Computed values

PET-OMat-S (machine-learned potential) run on Ru₂NiAl₂ (space group I4mm), neutral Al_Ru defect (next to 8 Al, 1 Ni and 5 Ru), 25-atom supercell, referenced to the pure elements finished: defect formation energy = 0.5 eV
r2SCAN run on Hf₄CoP(101) slab (space group P4/mcc), 4.0 Å thick finished: computed bandgap = 0.0 eV
PET-OMAD-S (machine-learned potential) run on ordered Hf₀.₅Ti₀.₅Ag (space group P4mm) (remark: without LO-TO splitting) finished: top zone-centre optical mode = 250 cm-1
r2SCAN run on Mg₂Ni₃In(101̄0) slab (space group P6₃/mmc), 8.8 Å thick finished: γ_surf = 1.5 J/m^2
HSE06 run on Sc₄Pt₂CuZn, (112̄0)-oriented film, ~9 Å thick ({110} of the parent cubic lattice), outermost Cu replaced by Ni finished: computed bandgap = 0.0 eV
r2SCAN run on KNaZnO2 (space group C2/c) finished: computed direct band gap = 2.394 eV
HSE12s run on ordered Zr₀.₅Ti₂.₅Co₂Si₃ (space group Amm2) finished: volume = 13 Å3/atom
HSE06+D3(BJ) run on ordered Hf₀.₇₅Ti₀.₂₅S₁.₂₅Se₀.₇₅ (space group Cm), Sb_Se defect (next to 2 Hf and 1 Ti), 1 in every 9 substituted (remark: doubtful: it includes the strain energy of another functional's geometry) finished: substitutional energy = 3.0 eV
HSE06 run on B20 manganese monosilicide finished: DOS within ~0.4 eV of E_F = 0.245 states/eV per atom, near-E_F spin polarization = -21.90 %, highest spin moment of any atom = 2.536 μB; vs expt.: ordered moment = 0.4 μB (cubic B20, for Mn, helimagnetic ordered state)
PBEsol run on TiMoN(100) slab (space group P4/nmm), 6.1 Å thick finished: γ_surf = 3.0 J/m^2
HSE06 run on ordered CuIn₀.₅Ga₀.₅S₂ (space group I4̄2m), Hg_Cu defect, 1 in every 8 substituted (remark: doubtful: it includes the strain energy of another functional's geometry) finished: substitutional energy = 2.1 eV
PBEsol+SOC run on Mg₂NiCu (space group Fm3̄m), Fe_Cu defect, 1 in every 8 substituted finished: DOS within ~0.4 eV of E_F = 0.542 states/eV per atom, total spin moment per cell = 2.865 μB, highest spin moment of any atom = 2.543 μB, magnitude of the largest atomic orbital magnetic moment = 0.172 μB
LDA run on CuPS(010) slab (space group Pnma), 3.5 Å thick finished: CBM depth below vacuum = 4.2 eV
OFR2 run on CuNiV₂O₇ (space group Cc) (remark: doubtful) finished: hole effective mass (harmonic mean over directions) = 2.124 m_e
HSE06 run on ordered Hg₀.₅Zn₀.₅Te (space group P1), Bi_Zn defect (site 1 of 3), 1 in every 6 substituted finished: computed largest eigenvalue gap in the neighborhood of the Fermi level = 0.977 eV, computed HOMO-LUMO gap = 0.000 eV
r2SCAN run on Sc4CSeS2 (space group I4/mmm) finished: volume = 17 Å3/atom
PBEsol run on InVO4 (space group Cmcm), Ga substituting for V, 1 in 6 finished: total spin moment per cell = 2 μB, highest spin moment of any atom = 0.642 μB
HSE03 run on NaAsS₂(001) slab (space group C2/c), 13.7 Å thick finished: computed direct band gap = 1.681 eV; vs expt.: bulk NaAsS2 (P21/c): band gap = 2.23 eV
r²SCAN+rVV10 run on KRhTe₂ (space group R3m), Mn_Rh defect, 1 in every 7 substituted finished: computed largest eigenvalue gap in the neighborhood of the Fermi level = 0.484 eV, computed HOMO-LUMO gap = 0.000 eV
HSE06 run on CeCoGeH (space group P4/nmm) finished: DOS within ~0.2 eV of E_F = 0.483 states/eV per atom
HSE06 run on Ca₅Ir₃O₁₂ (space group P6̄2m) finished: DOS within ~0.4 eV of E_F = 0.287 states/eV per atom
LAK run on In₂ScAg₃ (space group P4/mmm) finished: DOS within ~0.4 eV of E_F = 0.459 states/eV per atom
SevenNet-0 (machine-learned potential) run on ScRuPtSn (space group I4̄m2), neutral Pt_Sn defect, 32-atom supercell, referenced to the pure elements finished: defect formation energy = 0.4 eV
PBEsol run on MgGeP2 (space group I-42d), Se substituting for Mg, 1 in 8 finished: substitutional energy = 2.4 eV
r²SCAN+rVV10 run on ordered MgSn₀.₅Si₀.₅P₂(100) slab (space group I4̄), 5.8 Å thick finished: γ_surf = 1.0 J/m^2
HSE06 run on BaCa₃Pd (space group I4mm), Ni_Pd defect, 1 in every 5 substituted finished: computed HOMO-LUMO gap = 0.000 eV
r2SCAN run on HfW₂C₂ (space group R3̄m), neutral W_Hf defect, 35-atom supercell, referenced to the pure elements finished: defect formation energy = 2.8 eV
PBEsol run on ordered In₀.₂₅Ga₀.₇₅As₀.₂₅Sb₀.₇₅ (space group Pmm2) finished: volume = 28 Å3/atom
PBEsol+U run on LiCrGe₂O₆(010) slab (space group C2/c), 8.5 Å thick finished: total magnetic moment per atom = 0.3 μB per atom
PBEsol run on CrPtNi₃(100) slab (space group C2/m), 19.0 Å thick finished: γ_surf = 2.4 J/m^2
r2SCAN run on ordered In₀.₆₂₅Ga₀.₃₇₅P₀.₅As₀.₅ (space group P3m1) (remark: doubtful: the cell may not be fully relaxed) finished: cell length a = 4.123 Å, c = 27.19 Å
r2SCAN run on arsenic telluride, Cl_Te defect (3-fold site) in a sheet, 8.33% Cl substitution (remark: doubtful: the moment doesn't fit the electron count, so bands are partly filled on this k-mesh) finished: total spin moment per cell = 0.778 μB, highest spin moment of any atom = 0.083 μB